## Sr2LaSbO6 (P21/c)
r2SCAN results
modulus of elasticity in shear: 59 GPa
tensile modulus: 153 GPa

## cesium platinide (01-12) surface (P-3m1, #164)
r2SCAN results
remark: perhaps lowered by a distortion
surface energy per unit area: 0.10 J m⁻²

## LiLa4ScTiO10 (P2_1, #4)
r2SCAN results
ρ_calc: 5.97 g/cm3
energy relative to the most stable decomposition products: 23 meV atom⁻¹
cohesive energy of the solid: 6.76 eV atom⁻¹

## Sr3SnO4 (Cm, #8)
r2SCAN results
ΔHf: -2.57 eV atom⁻¹

## ZnMo2O5 (P3m1, #156)
r2SCAN results
calculated minimum direct energy gap: 0.15 eV

## Ba3IrO5 (P4bm, #100)
r2SCAN+rVV10 results
ΔHf: -2.35 eV atom⁻¹

## Sc3Co4Pd2In2Sn (Immm), (110) surface
r2SCAN results
electron work function: 3.96 eV

## Y2SbO5 (P1, #1)
r2SCAN+rVV10 results
atomic volume: 13.7 Å^3/atom

## Na4CrF6 (P4/mmm, #123)
r2SCAN+U results
ΔHf: -2.56 eV atom⁻¹

## BaCuTeF (P4/nmm, #129)
r2SCAN results
ΔHf: -2.14 eV atom⁻¹

## CoRu3 (P-6m2, #187)
r2SCAN results
atomic volume: 12.9 Å^3/atom

## magnesium scandium sulfide (P2/m, #10)
r2SCAN results
atomic volume: 20.2 Å^3/atom
expt.: MgSc2S4 (Fd-3m): volume = 21.43 Å³/atom (diffraction)

## GeSi2N4 (R-3m)
r2SCAN results
ρ_calc: 4.30 g/cm3
cohesive energy of the solid: 5.41 eV atom⁻¹

## Cr2InAs3 (Pmm2, #25)
r2SCAN+rVV10 results
ρ_calc: 6.05 g/cm3
energy relative to the most stable decomposition products: 70 meV atom⁻¹
cohesive energy of the solid: 3.54 eV atom⁻¹
N(EF): 0.13 per eV per atom

## Ca2LaYMg2Ta2O12 (P1)
r2SCAN results
bulk modulus: 157 GPa

## Cs8Pb3Sn2S4 (010) surface (P1, #1)
r2SCAN+rVV10 results
remark: may be polar
surface energy per unit area: 0.30 J m⁻²

## Sc3NbN4 (P6_3/mmc, #194)
r2SCAN results
atomic volume: 11.0 Å^3/atom

## MnFe4N5 (R3m, #160)
r2SCAN results
atomic volume: 10.9 Å^3/atom

## AgBe2InTe4 (I-4, #82)
r2SCAN+rVV10 results
calculated bandgap energy: 1.21 eV

## Na2Ti2NbTe5 (Pmm2, #25)
r2SCAN results
max. atomic moment: 1.16 μ_B
magnetisation μ0M: 0.00 T
magnitude of the spin polarisation of the Fermi-level density of states: 0.00 %
lowest energy among non-FM spin configurations, referenced to FM: -13 meV per magnetic atom

## MgAuAs (Pnma, #62)
r2SCAN results
atomic volume: 19.2 Å^3/atom

## BaMn2N2 (Pnma, #62)
r2SCAN results
ΔHf: -0.68 eV atom⁻¹

## B46C13 (P1, #1)
derived from r2SCAN and from diffusion Monte Carlo on cohesion (with LDA's fixed nodes) results
volumetric cohesive energy E_coh/V calculated with diffusion QMC: 0.907 eV/Å³

## BiCuVO5 (P2_1/c, #14)
r2SCAN+rVV10 results
atomic volume: 13.6 Å^3/atom